Formula & Space group & Case & lab value & Method & Remark & Result \\
\hline
wurtzite SiGe & - & - & - & Tersoff (force field) & - & modulus of rigidity (Hill average) 56.95 GPa; VRH Young's modulus 140.0 GPa; energy difference ΔE with respect to the Pmma phase 1.65 meV atom⁻¹ \\
BaNbPt$_4$ & F$\bar{4}$3m & - & - & DFT (PBEsol) & - & average volume per atom 18 Å³/atom \\
CaHf$_2$W$_2$S$_6$ & P4/mmm & at 5 gigapascals & - & PW91 & - & computed band gap 0.0 eV \\
rutile-type ruthenium(IV) oxide & - & - & volume 10.45 Å³/atom (diffraction) & DFT (PBEsol) & - & average volume per atom 10 Å³/atom \\
Ta3Mo2CrN6 & P3m1 & +1% biaxial strain in the (0001) plane & - & DFT (PBE) & - & computed band gap 0.0 eV \\
Na$_2$Ge$_2$Cl$_3$Br$_3$ & P$\bar{4}$m2 & - & - & DFT (PBE) & doubtful: the gap is so narrow that the bands may be inverted & effective mass of electrons 0.07 m0 \\
TiMoAl$_4$ & Amm2 & - & - & PET-OMat-S (machine-learned potential) & - & frequency of the lowest Γ-point optical mode (negative values denote imaginary frequencies) 172.6 cm⁻¹ \\
BaPb$_2$As$_2$O$_8$ & P1 & - & - & DFT (PBE) & - & effective mass of electrons 0.52 m0 \\
Fe$_5$NiSnGe & Amm2 & - & - & BLYP & - & net magnetic moment μ 1.5 μB per atom \\
PbGeSSe & Pm & -2.4% (001) biaxial strain & - & rev-vdW-DF2 & - & a 4.278 Å; cell parameter along the b axis 3.944 Å; cell length c 11.49 Å; crystal density 6.698 g/cc; average nearest-neighbour interatomic distance 2.654 Å; shortest Se nearest-neighbour distance 2.610 Å \\
Al$_2$B$_4$N$_3$As$_3$ & Amm2 & fixed Al$_2$B$_4$N$_3$P$_3$ cell & - & LAK & - & computed smallest direct gap 1.310 eV \\
CoCu & P$\bar{6}$m2 & - & - & RPBE & - & average volume per atom 12 Å³/atom \\
Al & Fm-3m & - & - & DFT (LDA) & - & D(E$_F$) 0.420 states/eV per atom; mean Fermi velocity ⟨v$_F$⟩ 14.46 10⁵ m/s \\
Ga$_2$LuAlO$_6$ & R3 & ε_[0001] = +1%, uniaxial & - & DFT (r2SCAN) & - & harmonic average of the effective mass of holes over crystal directions 2.152 m0 \\
TiNb & Cmmm & - & - & TPSS & doubtful: it includes the strain energy of another functional's geometry & energy difference ΔE with respect to the P3m1 phase -119.1 meV atom⁻¹ \\
CoNiSi$_4$ & R$\bar{3}$m & - & - & GFN1-xTB (tight binding) & - & average volume per atom 14 Å³/atom \\
VW3 & Cmmm & +0.5% biaxial strain in the (001) plane & - & DFT (PBEsol) & - & longest W–X distance (X = first-shell neighbor) 3.153 Å; lattice strain Δd/d$_0$ of the (001) planes -0.473 % \\
Na$_3$Cl$_2$Br & I4/mmm & +3% (110) biaxial strain & - & PW91 & - & average volume per atom 26 Å³/atom \\
cubic perovskite CsHgF$_3$ & - & - & - & DFT (r2SCAN) & - & formation energy -2.2 eV per atom \\
HfTi$_3$O$_8$ & Immm & ε_[010] = +0.75%, uniaxial & - & DFT (PBE) & - & harmonic average of the effective mass of holes over crystal directions 3.107 m0; energy relative to the unstrained structure 0.694 meV atom⁻¹; uniaxial tensile stress (negative in compression) 2.650 GPa \\
WMoS$_2$Se$_2$ & P3m1 & ε_[11$\bar{2}$0] = +1%, uniaxial & - & DFT (LDA) & - & average volume per atom 18 Å³/atom \\
MgPbO$_2$ & P4mm & - & - & PBE+D3(BJ) & - & compression modulus 38 GPa \\
lanthanum oxyiodide (LaOI) & P4/nmm & - & band gap 4.82 eV (powder, diffuse reflectance) & DFT (r2SCAN) & - & computed band gap 4.3 eV \\
AgS & F$\bar{4}$3m & - & - & PBE+D3(BJ) & without LO-TO splitting & ω$_{max}$(Γ) 229 cm⁻¹ \\